Calculated properties

With DFT-r2SCAN, we obtain for Hg3BeSe4 in I-42m a volume of 25.8 Å³ per atom.
Calculations on CuSc2Si in P21/m with r2SCAN+rVV10 yield a volume of 17.9 Å³ per atom.
With r2SCAN, with faces that a learned potential relaxed and DFT didn't, we obtain for Co5LaP3 in Cmcm (face: (0 0 1)) a 5 nm particle formation energy from slabs optimized with a machine learning potential rather than DFT of -0.500 eV/atom.
Calculations on the GePd5Sc (1 1 2) surface in P4/mmm with DFT-r2SCAN (remark: on (112), next to Pd) yield a DFT-r2SCAN reaction barrier for H2S dissociation from the adsorbed molecular precursor of 0.05 eV and a r2SCAN transition-state energy for H2S dissociation of -0.72 eV.
Calculations on CaO3Ti in R-3 with DFT-HSE06 yield an E_form of -3.24 eV/atom. Experiment gives CaO3Ti (Pnma) a formation enthalpy of -1660.6 kJ/mol, or -3.4422 eV/atom (298 K).
Calculations on a neutral carbon vacancy (V_C) in C3NbTa2 in P-3m1 with DFT-r2SCAN yield a vacancy-induced Δμ_tot of 0.00 μ_B.
Calculations on the nitrogen interstitial (N_i) in Al2Fe3Si3 in P-1 with the study of a defect (r2SCAN, against HSE06's band edges) yield a defect formation energy at mid-gap under the most favorable growth conditions of 3.62 eV and a formation energy of the interstitial with the Fermi level at midgap, referenced to the pure element of 0.62 eV.
Calculations on the Co3Fe2Ge (10-12) surface in P-3m1 with RPBE yield a RPBE adsorption energy of O of -0.378 eV.
With DFT-r2SCAN, we obtain for NiSTl in P4/nmm a mass density of 7.99 g cm⁻³, an E_hull (compound itself excluded from the hull) of 99 meV per atom, a cohesive energy Ec of 3.51 eV/atom and a N(EF) of 0.40 per eV per atom.
Calculations on trigonal BiO4P with r2SCAN+rVV10 yield a net magnetic moment μ of 0.00 μ_B/atom.
With DFT-r2SCAN, we obtain for CuOSc3 in Cmcm an E_form of -1.42 eV/atom.
With DFT-HSE06, we obtain for N2O3Zr3 in Cmcm a net magnetic moment μ of 0.00 μ_B/atom.
Calculations on InSeTe in P21/c with r2SCAN+rVV10 yield a net magnetic moment μ of 0.00 μ_B/atom.
Calculations on the (321) surface of Ta3Rh in Pm-3n with DFT-r2SCAN yield an electron work function of 3.98 eV.
With DFT-r2SCAN, we obtain for PtSi15B8P8 in C2 a volume of 15.3 Å³ per atom.
Calculations on Gd3(BO3)2F3 in C2/c with an estimate of Ce³⁺'s light (r2SCAN+U ΔSCF and a learned potential's force constants, scaled to measurement) yield an estimated photon energy of 5d → 4f emission from trivalent cerium of 3.74 eV.
With an estimate of Ce³⁺'s light (PBEsol ΔSCF and a learned potential's force constants, scaled to measurement), we obtain for Al2B8Ba4Cl3NaO18 in P42nm an estimated photon energy of 5d → 4f emission from trivalent cerium of 3.68 eV.
With r2SCAN+rVV10, we obtain for AuInMg in P-62m a mass density of 9.35 g cm⁻³, an E_hull (compound itself excluded from the hull) of 30 meV per atom, a cohesive energy Ec of 3.16 eV/atom and a N(EF) of 0.28 per eV per atom.
Calculations on AsBiO5Pb in P-1 with DFT-r2SCAN yield a volume of 16.2 Å³ per atom.
With DFT-HSE06, we obtain for RbTmW2O8 in P-3m1 an E_form of -2.59 eV/atom.
Calculations on the (100) surface of TaSiAs in P4/nmm with DFT-r2SCAN (remark: on (100), next to Ta) yield a DFT-r2SCAN reaction barrier for H2 dissociation from the adsorbed molecular precursor of 0.03 eV, a r2SCAN transition-state energy for H2 dissociation of -0.42 eV and a final-state energy for H2 dissociation onto adjacent sites (r2SCAN) of -1.28 eV.
Calculations on a neutral calcium vacancy (V_Ca) in AlCa2Pt2 in Fdd2 (under calcium-rich conditions) with DFT-r2SCAN yield a defect formation enthalpy ΔHf of 2.81 eV.
With the study of a defect (r2SCAN, against HSE06's band edges), we obtain for the iron interstitial (Fe_i) in BiLa3O6 in R-3 a defect formation energy at mid-gap under the most favorable growth conditions of 3.55 eV and a formation energy of the interstitial with the Fermi level at midgap, referenced to the pure element of 2.29 eV.
With r2SCAN+rVV10, we obtain for ordered Ga0.75Al0.25P in P-43m a net magnetic moment μ of 0.00 μ_B/atom.
With DFT-r2SCAN, we obtain for Al7Ta4Zr2 in R-3m a bulk modulus of 148 GPa.
Calculations on antiperovskite InMn3N in Pm-3m with DFT-r2SCAN yield a mass density of 7.07 g cm⁻³, an E_hull (compound itself excluded from the hull) of -21 meV per atom, a cohesive energy Ec of 3.71 eV/atom and a N(EF) of 0.52 per eV per atom.
With DFT-r2SCAN, we obtain for the B2Ir5NiSc2 (1 0 0) surface in P4/mbm (NM calculation) a surface energy per unit area of 2.51 J/m2.
With DFT-r2SCAN, we obtain for a neutral Te vacancy in KTlGeTe5 in I4/mcm a vacancy-induced Δμ_tot of 0.00 μ_B.
Calculations on Ge4O10Ti in P-1 with DFT-r2SCAN yield a calculated band-gap energy of 2.34 eV.
With DFT-r2SCAN, we obtain for ScSi in Pnma a bulk modulus of 107 GPa.
Calculations on Ba16Cu15KO24 in Cm with r2SCANh yield a calculated band-gap energy of 3.12 eV.
With DFT-r2SCAN, we obtain for the (121) surface of CaFeO3 in Pnma a non-dissociative H2 adsorption energy with the r2SCAN functional of -0.09 eV.